Simulation summary

At the r²SCAN, of the electrons alone, at long wavelengths level, NaInTe2 (space group I-42d) shows a linear birefringence of 0.018 and a refractive index of 2.393. At the r²SCAN+rVV10 level, monoclinic CdIn4As4Se (space group Cm, monoclinic) shows a K0 of 58 GPa. At the r2SCAN level, orthorhombic MgSc2S3 (space group Immm, orthorhombic) shows a K0 of 96 GPa. According to r²SCAN+rVV10, Cd2SnSiP4 (space group I-4) has an atomic volume of 23.0 Å³ per atom. According to r2SCAN, Sr2Cu3O5 (space group Cmmm) has a magnetic moment per atom of 0.00 μB/atom. According to r²SCAN, for the best-conducting or the mean polarisation, Ta3Sb (space group Pm-3n) (remark: above a zero of ε1 at 0.51 eV that is too damped to count) has a lowest plasmon energy ħω_p (highest-conductivity or averaged polarization) of 21.26 eV. According to r2SCAN, the tetragonal Nb8V (001) surface (space group I4/mmm, tetragonal) has a surface formation energy of 2.44 J/m². According to a symmetry test for piezoelectricity, LuVO3 (space group Pnma) has a maximum thickness-mode coupling k_t² for longitudinal bulk acoustic waves of 0.0 %, a largest d33 over all crystal orientations of 0.0 pC/N, a magnitude of d33 along [001] of 0.0 pC/N, a highest longitudinal piezoelectric stress constant of 0.00 C/m2, a maximum e31,f of 0.00 C/m2 and a piezoelectric voltage coefficient g33 along the direction of its maximum of 0.0 mV m/N. According to r²SCAN+rVV10, BaZnOS (space group Cmcm) has a density ρ of 5.41 g cm⁻³, a signed distance to the hull of all other phases (positive above) of -40 meV atom⁻¹ and a cohesive energy Ec of 4.54 eV/atom. At the r2SCAN level, half-Heusler VCoGe shows a theoretical energy gap of 0.93 eV. At the r²SCAN+DMFT at 600 K with a fixed double counting level, tetragonal MnAlSn (space group P4/nmm, tetragonal) shows a DMFT-calculated visible light transmission (VLT) through a 10 nm metal layer of 21 %, a paramagnetic gap from the DMFT optics calculation of 0.0 eV, a DMFT optical spectral weight below 0.5 eV relative to band theory of 105 %, an optical absorption coefficient α at λ = 5000 nm (DMFT) of 15.5 per μm, a DMFT-calculated reflectivity R at λ = 5000 nm of 72 % and an α_sol (flat surface, DMFT) of 48.4 %. According to r²SCAN+U, cubic Cd6MnO8 (space group Fm-3m, cubic) has a K0 of 140 GPa. According to r2SCAN, orthorhombic BaSr2O3 (space group Immm, orthorhombic) has a density ρ of 5.38 g cm⁻³, a signed distance to the hull of all other phases (positive above) of 25 meV atom⁻¹ and a cohesive energy Ec of 5.24 eV/atom. According to r²SCAN+rVV10, from the optical spectrum, monoclinic Sc5GeTe4 (space group C2/m, monoclinic) has a plasma frequency ωp of the free electrons of 2.99 eV. At the r2SCAN level, NaVO2 (space group R-3m) (remark: the magnetic order is undecided) shows a maximum atomic magnetic moment μ_max of 1.46 μ_B and a saturation magnetization of 0.00 T. Experimentally, NaVO2 (C2/m) has an ordered moment of 0.98 μB (powder, for V). According to r2SCAN, the orthorhombic Sc4HgS2 (131) surface (space group Cmcm, orthorhombic) has a surface formation energy of 1.12 J/m².